Calculations on anti-CdI2-type Ti2O (space group #164) (compare: structure) with LDA yield a volume in the local-density approximation of 11.57 Å3/atom and a LDA-calculated formation enthalpy ΔHf at 0 K of -2.090 eV per atom. In the lab, WCoB (Pnma) shows a volume of 10.20 Å³/atom (diffraction). With LDA, we obtain for WCoB (tungsten cobalt boride) (space group #62) (compare: mixture) a volume in the local-density approximation of 9.81 Å3/atom and a LDA-calculated formation enthalpy ΔHf at 0 K of -0.527 eV per atom. With LDA, we obtain for Si8BAs (space group #1) (compare: mixture) a volume in the local-density approximation of 18.07 Å3/atom and a LDA-calculated formation enthalpy ΔHf at 0 K of -0.004 eV per atom. With LDA, we obtain for LuAl2Si2 (space group P-3m1) (compare: mixture) a volume in the local-density approximation of 18.40 Å3/atom and a LDA-calculated formation enthalpy ΔHf at 0 K of -0.356 eV per atom. Calculations on NdTbO3 (neodymium terbium oxide) (space group #156) (compare: mixture) with LDA (remark: 4f levels left out) yield a volume in the local-density approximation of 13.92 Å3/atom and a LDA-calculated formation enthalpy ΔHf at 0 K of -3.742 eV per atom. Experiment gives ScIr3B (Pm-3m) a volume of 12.79 Å³/atom (diffraction). With LDA, we obtain for ScIr3B (scandium iridium boride) (space group #221) (compare: mixture) a volume in the local-density approximation of 13.52 Å3/atom and a LDA-calculated formation enthalpy ΔHf at 0 K of -0.639 eV per atom. With LDA, we obtain for Th5SbTe4 (space group I4/m) (compare: mixture) a volume in the local-density approximation of 30.02 Å3/atom and a LDA-calculated formation enthalpy ΔHf at 0 K of -1.030 eV per atom. As measured, CdCN2 (R-3m) has a volume of 13.10 Å³/atom (diffraction). Calculations on CdCN2 (space group #166) (compare: mixture) with LDA yield a volume in the local-density approximation of 12.51 Å3/atom and a LDA-calculated formation enthalpy ΔHf at 0 K of -0.048 eV per atom. Calculations on half-Heusler YNiBi (compare: mixture) with LDA yield a volume in the local-density approximation of 21.10 Å3/atom and a LDA-calculated formation enthalpy ΔHf at 0 K of -0.777 eV per atom. Calculations on intermetallic SrAl4 (space group #139) (compare: elements) with LDA yield a volume in the local-density approximation of 21.16 Å3/atom and a LDA-calculated formation enthalpy ΔHf at 0 K of -0.246 eV per atom. With LDA, we obtain for ScCrC2 (scandium chromium carbide) (space group #194) (compare: elements) a volume in the local-density approximation of 9.79 Å3/atom, a LDA-calculated formation enthalpy ΔHf at 0 K of -0.475 eV per atom and a maximum atomic moment m_max within the LDA of 0.00 μ_B. Calculations on Li3(N3)Cl2 (space group #12) (compare: mixture) with LDA yield a volume in the local-density approximation of 12.83 Å3/atom and a LDA-calculated formation enthalpy ΔHf at 0 K of -1.198 eV per atom. Calculations on YPd2Sb (yttrium palladium antimonide) (space group #225) (compare: elements) with LDA yield a volume in the local-density approximation of 18.39 Å3/atom and a LDA-calculated formation enthalpy ΔHf at 0 K of -0.885 eV per atom. Calculations on Ba2Ag3Ge5 (barium silver germanide) (space group #115) (compare: unasked) with LDA yield a volume in the local-density approximation of 21.55 Å3/atom and a LDA-calculated formation enthalpy ΔHf at 0 K of -0.380 eV per atom. With LDA, we obtain for Li3(N3)Br2 (space group #12) (compare: mixture) a volume in the local-density approximation of 14.49 Å3/atom and a LDA-calculated formation enthalpy ΔHf at 0 K of -0.990 eV per atom. With LDA, we obtain for MgAuIn (space group F-43m) (compare: mixture) a volume in the local-density approximation of 21.37 Å3/atom and a LDA-calculated formation enthalpy ΔHf at 0 K of -0.444 eV per atom.